crystal, space group, experimental value, method, remark, result
Fe2Mo4O15, P-6, -, r²SCAN+U, -, density 2.61 g/cm3
Ti2GeO6, C2, -, HSE06 hybrid DFT, -, volume per atom 14 Å³ per atom
TbCrO4, I41/amd, -, DFT (PBE), 4f moments left out, total magnetic moment per atom 0.2 μB/atom
ordered CuI0.75Br0.25, P-43m, -, HSE06 hybrid DFT, -, theoretical minimum direct band gap 2.50 eV
potassium cobalt vanadium fluoride (K2CoVF6), Fm-3m, -, r²SCAN+U, -, volume per atom 14 Å³ per atom
Li2CuO2, P21/c, "Li2CuO2 (Immm): saturation moment per atom 0.198 μB (single crystal, in a saturating field, 1.45 K, pulsed-field magnetization to 60 T)", r²SCAN+rVV10, -, total magnetic moment per atom 0.0 μB/atom
HgSnTeO6, P42nm, -, r²SCAN+rVV10, -, volume per atom 13 Å³ per atom
Lu-Mg-Pt-Tl compound LuMgPtTl, F-43m, -, r²SCAN+rVV10, -, volume per atom 19 Å³ per atom
CsCl-type rubidium bromide, -, -, DD-RSH-CAM with spin-orbit coupling, -, "theoretical smallest vertical gap relative to the band gap Eg, both from DD-RSH-CAM 0.02 eV"
chromium nickel antimonide (CrNi6Sb), Fm-3m, -, DFT (PBE), -, total magnetic moment per atom 0.3 μB/atom
NaLiGeO3, C2, -, r2SCAN meta-GGA, -, E_f -2.0 eV per atom
CaHF3, Pna21, -, DFT (PBE), -, E_f -3.0 eV per atom